Simulation summary

Within DFT (PBEsol), a (010)-oriented gamma-YPS surface (t_film = 5.4 Å) is found to have a conduction band minimum below the vacuum level of 2.48 eV.

A neutral Sn vacancy (site 2 of 2) in Sn3GeO8 (Immm) (24-atom cell, from the pure elements) was studied in DFT (PBEsol), where its formation enthalpy equals 11.70 eV.

a (10-11)-oriented Co6TiGe6 surface (No. 191) (t_film = 7.6 Å) was studied in PET-OMat-S (machine-learned potential), where its surface energy σ equals 1.45 J/m2.

Within DFT (r2SCAN), a (001)-oriented ruthenium(IV) sulfide surface (No. 58) (t_film = 14.4 Å) is found to have a surface energy σ of 1.58 J/m2.

Within DFT (PBE), Rb2PdC2 (P-3m1) is found to have an a-axis lattice constant of 5.466 Å, a length of lattice vector c of 5.288 Å, a mass density of 3.657 g/cm^3, a mean distance to the closest neighbouring atom of 2.191 Å and an average distance between Pd and its 2 nearest neighbours of 2.007 Å. Experimentally, it has a = 5.36 Å (295 K, synchrotron powder diffraction).

The (11-20) surface of Si2CGe (R3m) (5.0 Å film) was studied in RPBE (remark: doubtful: the cells may differ in a second way, such as a distortion that only some of them made, so their differences needn't come from the stated change), where its DOS at EF equals 0.307 states/eV per atom.

a (11-20)-oriented GeSb2Se4 surface (No. 166) (t_film = 5.8 Å) was studied in DFT (r2SCAN) (remark: doubtful: it includes the strain energy of another functional's geometry), where its surface energy σ equals 0.00 J/m2.

alpha-V2O5 (Pmmn) was studied in r²SCAN+rVV10, where its hole effective mass (harmonic mean over directions) equals 2.400 m₀.

Within DFT (r2SCAN), ditantalum pentoxide (No. 65) is found to have a cell volume per atom of 13.9 A^3/atom. In experiments on Ta2O5 (Pmmm), the volume is 12.73 Å³/atom (diffraction).

A B substitutional on Si in GeSiCSn (No. 160) (1 of 7 replaced) was studied in DFT (PBEsol), where its a-axis lattice constant equals 3.677 Å, its length of lattice vector c equals 18.33 Å, its ⟨dNN⟩ at the dopant site equals 1.610 Å and its volume change per atom equals -3.009 %.

Al2GaAsSb2 (No. 156) was studied in DFT (PBE) (remark: without LO-TO splitting), where its highest Γ-point phonon frequency equals 340 cm^-1.

Within DFT (PBEsol), a neutral C interstitial in W2C (P-31m) (27-atom cell) is found to have an average DOS within approximately ±0.4 eV of the Fermi level of 0.561 states/eV per atom.